barium vanadium phosphide BaV2P2 in I4/mmm, No. 139, C incorporated on the P sublattice, substituted fraction x = 1/10 / DFT-r2SCAN / DOS within ~0.4 eV of E_F 0.636 states/eV per atom
Sc2IrCu in Fm-3m, neutral Sc vacancy, 32-atom cell / DFT-HSE06 / DOS within ~0.4 eV of E_F 0.473 states/eV per atom
calcium palladium silicide Ca2Pd6Si in R-3m, No. 166, (0001) slab, 20.2 Å thick film / DFT-PBEsol / E_surf 1.4 J/m^2
Hg2Al3GaSe4Te4 in C2, No. 5 / DFT-PBEsol / V/N 29 Å^3/atom
magnesium lead sulfide MgPb2S3 in Immm, No. 71, (0 0 1) slab, 12.2 Å thick film / DFT-HSE06 / E_surf 0.3 J/m^2
Co-Pt-Ni-Al compound CoPtNi2Al4 in I4/mmm, No. 139, neutral Co-on-Pt antisite, 32-site supercell, all Δμ = 0 relative to the elemental phases / DFT-HSE06 (remark: doubtful: it includes the strain energy of another functional's geometry) / E_f 1.0 eV
Ba2BiTaO6 in R-3, Mg substituting for Bi, 1 in 4 / DFT-r2SCAN / calculated width of the largest electronic gap close to E_F 2.824 eV / calculated E_LUMO − E_HOMO 0.000 eV; vs observed: Ba2BiTaO6 (R-3): band gap = 3.2 eV (film, 40 nm, optical absorption)
Fe-Pd compound FePd3 in P6_3/mmc, No. 194, neutral Fe-on-Pd antisite, 24-atom simulation cell, Fe-rich chemical potentials / r2SCAN+rVV10 (remark: doubtful: it includes the strain energy of another functional's geometry) / E_f 0.1 eV